{"formula": "KYZr2O6", "sg": "P4/mmm", "case": "on the lattice of KLaZr2O6", "xc": "PBEsol", "remark": "doubtful", "direction-averaged hole mass m_h (harmonic mean) [m_0]": 1.317}
{"formula": "cubic SnO₂", "sg": "Pa3̄", "xc": "PET-OMAD-S (machine-learned potential)", "VRH shear modulus G [GPa]": 101.2, "Hill-averaged Young's modulus [GPa]": 260.4, "c11 [GPa]": 324.7, "c12 [GPa]": 141.9, "c44 [GPa]": 108.3, "Hill-averaged Poisson ratio": 0.286, "experiment": "SnO2 (P42/mnm): Young's modulus = 262 GPa (single crystal, Voigt-Reuss-Hill average of ultrasonic elastic constants), Poisson's ratio = 0.29 (single crystal, Voigt-Reuss-Hill average of ultrasonic elastic constants); SnO2 (cassiterite (rutile structure), P42/mnm): shear modulus = 101.8 GPa (298 K, isotropic average)"}
{"formula": "HfTaVTe₆", "sg": "P3m1", "xc": "PBE+D3(BJ)", "formation energy per atom [eV per atom]": -0.46}
{"formula": "BaPbTi₂O₆", "sg": "Amm2", "case": "+0.8% uniaxial strain parallel to [001]", "xc": "PBEsol", "CBM effective mass [m_0]": 0.77}
{"formula": "B2 NiAl", "xc": "PBE", "volume per atom [Å³ per atom]": 12.1, "experiment": "volume = 11.96 Å³/atom (diffraction)"}
{"formula": "zinc-blende GaP", "sg": "F-43m", "xc": "GFN1-xTB (tight binding)", "remark": "without LO-TO splitting", "highest Γ-point phonon frequency [cm-1]": 300, "experiment": "highest zone-centre phonon = 367 cm⁻¹ (zinc blende, Raman spectroscopy)"}
{"formula": "Mg₂GeSiN₄", "sg": "Pc", "xc": "PET-OMat-S (machine-learned potential)", "volume per atom [Å³ per atom]": 11.5}
{"formula": "Ga₅AlAs₆", "sg": "P3m1", "xc": "rSCAN", "volume per atom [Å³ per atom]": 22.9}
{"formula": "ordered W₀.₅Mo₀.₅Te₂", "sg": "Pm", "xc": "LDA", "density of states within about 0.4 eV of the Fermi energy [states/eV per atom]": 0.336}
{"formula": "2H-CuInO₂", "sg": "P6₃/mmc", "case": "+1.2% (0001) biaxial strain", "xc": "HSE06", "computed smallest direct gap [eV]": 2.374}
{"formula": "NaAu₃Se₂", "sg": "P3̄m1", "xc": "MACE-MPA-0 (machine-learned potential)", "formation energy per atom [eV per atom]": -0.29}
{"formula": "Hf₂Zr₄C₃N₃", "sg": "C2/m", "case": "+1.2% (100) biaxial strain", "xc": "PBE", "density of states within about 0.4 eV of the Fermi energy [states/eV per atom]": 0.254, "strain energy per atom [meV per atom]": 5.695, "average of the two in-plane principal stresses (tension taken as positive) [GPa]": 6.101}
{"formula": "CoCO₃", "sg": "R3̄c", "case": "+3% uniaxial strain parallel to [0001]", "xc": "CHGNet 0.3.0 (machine-learned potential)", "lowest optical phonon frequency at Γ (imaginary shown as negative) [cm-1]": 82.02}
{"formula": "TiMoS2Te2", "sg": "P-6m2", "case": "+0.5% biaxial strain in the (0001) plane", "xc": "rev-vdW-DF2", "density of states within about 0.2 eV of the Fermi energy [states/eV per atom]": 0.691, "strain energy per atom [meV per atom]": 0.321, "average of the two in-plane principal stresses (tension taken as positive) [GPa]": 0.598}
{"formula": "WZ AlAs", "case": "+1.5% axial strain along [11̄00] at fixed cross-section", "xc": "HSE06", "computed smallest direct gap [eV]": 2.394, "experiment": "unstrained AlAs (F-43m): smallest direct gap = 3.02 eV"}
{"formula": "hexagonal WSi2", "sg": "P6422", "xc": "PET-OMat-S (machine-learned potential)", "VRH shear modulus G [GPa]": 129.9, "Hill-averaged Young's modulus [GPa]": 324.1, "c11 [GPa]": 395.9, "c12 [GPa]": 84.41, "c13 [GPa]": 150.6, "c33 [GPa]": 368.9, "experiment": "WSi2 (I4/mmm): shear modulus = 204 GPa; WSi2 (tetragonal, I4/mmm): Young's modulus = 438 GPa"}
{"formula": "ordered MoS₀.₅Se₁.₅", "sg": "P3̄m1", "xc": "r²SCAN+rVV10", "CBM effective mass [m_0]": 0.58}
{"formula": "YH₂Cl", "sg": "P6/mmm", "xc": "PBE", "bulk modulus K [GPa]": 56}
{"formula": "W2MoSi6", "sg": "C222", "case": "+1% biaxial strain in the (001) plane", "xc": "PBEsol", "lattice parameter a [angstrom]": 4.621, "unit-cell edge length b [angstrom]": 8.013, "c-axis length [angstrom]": 6.552, "density [g/cm^3]": 8.653, "average nearest-neighbor distance ⟨d_NN⟩ [angstrom]": 2.551, "minimum first-shell distance around W [angstrom]": 2.567}
{"formula": "CaCH2O3Cl", "sg": "C2/m", "case": "-2% biaxial strain in the (001) plane", "xc": "r²SCAN", "volume per atom [Å³ per atom]": 11.5, "experiment": "unstrained CaCH2O3Cl (C2/m): volume = 11.88 Å³/atom (diffraction)"}
{"formula": "ordered CoGe₀.₂₅Si₀.₇₅", "sg": "R3", "case": "-1% uniaxial strain parallel to [11̄00]", "xc": "PBE", "volume per atom [Å³ per atom]": 11.3}
{"formula": "Sn3ZnO4", "sg": "Pm-3m", "xc": "SevenNet-l3i5 (machine-learned potential)", "formation energy per atom [eV per atom]": -0.83}
{"formula": "CdZn4SSe4", "sg": "Imm2", "case": "+3.6% shear strain between [001] and [100]", "xc": "r²SCAN", "direction-averaged hole mass m_h (harmonic mean) [m_0]": 0.310, "strain energy per atom [meV per atom]": 3.444, "τ [GPa]": 1.325}
{"formula": "ordered Sn₀.₂Si₀.₈C", "sg": "Imm2", "xc": "HSE06@PBE", "computed smallest direct gap [eV]": 1.840}
{"formula": "ZnAl", "sg": "Fd3̄m", "xc": "PET-OMat-S (machine-learned potential)", "volume per atom [Å³ per atom]": 16.5}
{"formula": "zinc-blende GaAs", "sg": "F4̄3m", "xc": "r²SCAN+D3(BJ)", "volume per atom [Å³ per atom]": 22.6, "experiment": "volume = 22.59 Å³/atom (diffraction)"}
{"formula": "ordered AlP₀.₅As₀.₅", "sg": "R3m", "xc": "HSE06+D3(BJ)", "computed smallest direct gap [eV]": 2.984}
{"formula": "ordered Cd₀.₅Hg₀.₅S", "sg": "P3m1", "case": "-2.4% (101̄0) biaxial strain", "xc": "Stillinger-Weber (force field)", "lowest optical phonon frequency at Γ (imaginary shown as negative) [cm-1]": 74.32}
{"formula": "MnSnO₃", "sg": "R3c", "xc": "rigid-ion Morse (force field)", "remark": "without LO-TO splitting", "highest Γ-point phonon frequency [cm-1]": 799}
{"formula": "In₂Ga₂P₃Sb", "sg": "Cm", "xc": "PET-OMat-S (machine-learned potential)", "lowest optical phonon frequency at Γ (imaginary shown as negative) [cm-1]": 40.63}
{"formula": "NiCu₃Al₃", "sg": "Cm", "xc": "PET-OMat-S (machine-learned potential)", "volume per atom [Å³ per atom]": 12.7}
{"formula": "Hf₄CN₃", "sg": "Pm3̄m", "case": "at 7.5 gigapascals", "xc": "r²SCAN", "bulk modulus K [GPa]": 305}